DFT results

According to MACE-MPA-0 (machine-learned potential), C on the Ga site (CGa) (site 2 of 4) in ordered GaSe0.75S0.25 [P3m1] (sublattice concentration 1/16) (remark: doubtful: it includes the strain energy of another functional's geometry) has an energy of substitution of 4.24 eV.
According to DFT (PBEsol), a (010)-oriented surface of Al3Cu2 [C2/m] (film 17.5 angstroms in thickness) has a DOS near E_F (about ±0.2 eV) of 0.341 states/eV per atom.
Measurements on bulk HfS0.5Se1.5 (alloy, P-3m1) find a band gap of 1.35 eV (300 K, optical absorption edge). According to HSE06@PBE, a freestanding sheet of ordered HfS0.5Se1.5 [C2/m] (2 ML) has a calculated smallest direct gap of 1.385 eV.
According to SevenNet-l3i5 (machine-learned potential), ordered Lu3Al0.5Ga0.5O6 [R-3] has an elastic stiffness constant C44 of 68.34 GPa, a highest Γ-point phonon frequency of the simulation cell of 626.5 1/cm, a mixing energy relative to Lu3AlO6 and Lu3GaO6 in the R-3 structure of -5.482 meV atom⁻¹, a ν (Hill average) of 0.309, a longitudinal wave speed c_L in a polycrystal of 5.451 km/s and a v_t (polycrystal) of 2.867 km/s.
According to rev-vdW-DF2, Fe on the Mo site (FeMo) in ordered W0.5Mo0.5Te2 [P-6m2] (sublattice concentration 1/4) has a cell length a of 3.542 Å, a c-axis lattice parameter of 14.01 Å, an average bond length at the dopant site (6 nearest neighbors) of 2.658 Å and a relative change in volume per atom of -0.164 %.
At the PET-OMAD-S (machine-learned potential) level, neutral Cu on the Rh site (CuRh) (site 2 of 2) in Cl2CuN2Rh2 [R3m] (28-atom supercell, elemental reference states) shows a formation energy of 0.81 eV.
According to DFT (PBE), a (001)-oriented surface of naumannite (Ag2Se) (film 11.5 angstroms in thickness) has a vacuum work function of 4.86 eV.
According to BLYP, beta-tin Si [I4_1/amd] has a DOS near E_F (about ±0.4 eV) of 0.348 states/eV per atom.
According to PBE+D3, Tl on the Cd site (TlCd) in chalcopyrite CdGeP2 [I-42d] (sublattice concentration 1/8) (remark: doubtful: it includes the strain energy of another functional's geometry) has an energy of substitution of 1.30 eV.
At the rev-vdW-DF2 level, a sheet of CdCl2-type NiI2 [R-3m] (4 layers) (remark: not the ground state) shows a maximum atom-resolved spin moment of 1.201 Bohr magnetons.
According to DFT (r2SCAN), Cu on the Mg site (CuMg) (next to 2 As and 3 Br) in AsBr3Cl2Mg4 [P-62m] (6.25% Cu doping) (remark: doubtful: the cell's symmetry or starting geometry may have kept it from a lower structure) has a maximum atom-resolved spin moment of 0.269 Bohr magnetons.
At the DFT (PBEsol) level, a (11-20)-oriented surface of NSr2 [R-3m] (film 7.6 angstroms in thickness) shows a nearest-neighbor distance averaged over all atoms of 2.366 Å, a height difference between the highest and lowest nuclei in the film of 5.859 Å and a minimum interatomic distance of 2.329 Å.
According to MACE-MPA-0 (machine-learned potential), Al substituting for Si in GeSiO4 [Cmmm] (1 in 4) has an energy of substitution of 0.23 eV.
At the DFT (r2SCAN) level, ZrWMo2Si4 [Pmm2] shows a DOS near E_F (about ±0.4 eV) of 0.498 states/eV per atom.
According to PET-MAD-S 1.6 (machine-learned potential), Mo2GeSi3 [Amm2] has a mean atomic volume of 13.7 Å³/atom.
According to DFT (PBE), a (110)-oriented surface of ZB AsIn (film 13.1 angstroms in thickness) has a nearest-neighbor distance averaged over all atoms of 2.663 Å, a height difference between the highest and lowest nuclei in the film of 11.47 Å and a minimum interatomic distance of 2.648 Å.